First-principles data

formula  space group  case  theory  remark  result  measured
tetragonal Ag2 Br4 I2 Te1  I4/m  -  MACE-MPA-0 (machine-learned potential)  -  ΔH_f -0.41 eV/atom  -
tetragonal Ag1 Au2 Zn1  P4/mmm  -  BLYP  -  ΔH_f -0.16 eV/atom  -
SnSi7  Pmm2  at 1 GPa  PBEsol  without LO-TO splitting  highest phonon wavenumber at q = 0 (without LO–TO splitting) 502 cm^-1  -
rhombohedral Bi1 Cs1 S1 Te1  R3m  -  r²SCAN  -  V/N 35.8 Å³ per atom  -
BaBeGeO4  Cm  -  HSE06  -  theoretical band gap 5.83 eV  -
rhombohedral Ga5 P3 Sb2  R3m  -  SevenNet-0 (machine-learned potential)  without LO-TO splitting  highest phonon wavenumber at q = 0 (without LO–TO splitting) 340 cm^-1  -
trigonal Cu1 S3 Y2  P-3m1  -  TM  -  V/N 19.3 Å³ per atom  -
cubic CaF2  -  -  r²SCAN  -  V/N 13.4 Å³ per atom  volume = 13.59 Å³/atom (diffraction)
tetragonal Ga1 Ge1 Mn1  P4/nmm  shear strain of +2.25% between the [110] and [001] directions  HSE06  without LO-TO splitting  highest phonon wavenumber at q = 0 (without LO–TO splitting) 240 cm^-1  -
hexagonal Cu1 Ni3 Si2  P6/mmm  -  LDA  -  ΔH_f -0.25 eV/atom  -
BeCdSe2  Pmn21  -  PBEsol  -  ΔH_f -0.64 eV/atom  -
orthorhombic Au6 Ga1 Hf3 Zn2  Immm  -  PBEsol  -  density of states within about 0.4 eV of the Fermi energy 0.324 states/eV per atom  -
cubic Ag3 Na1 S4 Ti1  P-43m  -  PET-OMat-S (machine-learned potential)  -  lowest zone-centre optic mode frequency (negative when imaginary) 39.61 cm^-1; mean phonon thermal conductivity κ_ph at a temperature of 300 K 1.903 W m⁻¹ K⁻¹; Tr(κ_L)/3 at room temperature with zero isotopic mass variance 1.915 W m⁻¹ K⁻¹  -
hexagonal N2 V1 W1  P-6  -  vdW-DF2  -  V/N 10.1 Å³ per atom  -
SnPb3STe3  Pmm2  -  B3LYP  doubtful  theoretical band gap 1.16 eV  -
TiVN  P4/nmm  -  PBEsol  -  lowest zone-centre optic mode frequency (negative when imaginary) 188.6 cm^-1  -